First-principles data

[GW (G0W0@r²SCAN)] K2PbSn2Se4 in No. 12: calculated largest gap near EF = 1.277 eV, calculated HOMO-LUMO energy gap ΔEHL = 1.277 eV
[DFT-HSE06] Hf3Zr2S2Se8, ultrathin sheet: calculated largest gap near EF = 1.389 eV, calculated HOMO-LUMO energy gap ΔEHL = 1.389 eV
[DFT-PBEsol] BaZn2B2O6 in No. 2, gallium substitutional on zinc (Ga_Zn), 1 in 6: calculated largest gap near EF = 2.917 eV, calculated HOMO-LUMO energy gap ΔEHL = 0.000 eV
[DFT-HSE06] Na2Al2SSe3 in No. 5, tin substitutional on aluminum (Sn_Al), 1 in 8: calculated largest gap near EF = 1.454 eV, calculated HOMO-LUMO energy gap ΔEHL = 0.640 eV, M_tot per cell = 1 μ_B, largest local magnetic moment (spin contribution) = 0.183 μ_B
[HSE06+D3(BJ)] Cu2PtC6N8H6 in No. 164, silver substitutional on copper (Ag_Cu), 1 in 6: calculated largest gap near EF = 3.865 eV, calculated HOMO-LUMO energy gap ΔEHL = 3.865 eV
[r²SCAN+D4] GaAlNSb in No. 9, carbon substitutional on nitrogen (C_N), 1 in 8: calculated largest gap near EF = 0.770 eV, calculated HOMO-LUMO energy gap ΔEHL = 0.000 eV
[DFT-HSE06] Sr2CuO2Cl in No. 166, fluorine substitutional on oxygen (F_O), 1 in 8 (remark: doubtful): calculated largest gap near EF = 1.610 eV
[HLE16] Ga2Al3N5 in No. 44, cadmium substitutional on gallium (Cd_Ga), 1 in 10: calculated largest gap near EF = 3.101 eV, calculated HOMO-LUMO energy gap ΔEHL = 0.110 eV [measured: Al0.6Ga0.4N (alloy, wurtzite, P63mc): band gap 4.72 eV (film, 295 K, optical transmission)]
[DFT-HSE06] spinel GeCu2O4, aluminum substitutional on copper (Al_Cu), 1 in 8: calculated largest gap near EF = 2.591 eV, calculated HOMO-LUMO energy gap ΔEHL = 0.000 eV
[DFT-r2SCAN] h-boron nitride, lead substitutional on boron (Pb_B), 1 in 24: calculated largest gap near EF = 3.473 eV, calculated HOMO-LUMO energy gap ΔEHL = 0.000 eV [measured: undoped BN (hexagonal, P63/mmc): band gap 6.4 eV (approximate)]
[DFT (LDA)] MgCd3Zn2O6 in No. 146, neutral oxygen vacancy (V_O) (site 4 of 4), 24-atom cell: calculated largest gap near EF = 0.767 eV, calculated HOMO-LUMO energy gap ΔEHL = 0.767 eV
[HSE12s] CsAgCdTe2 in I-4m2: calculated largest gap near EF = 1.830 eV, calculated HOMO-LUMO energy gap ΔEHL = 1.830 eV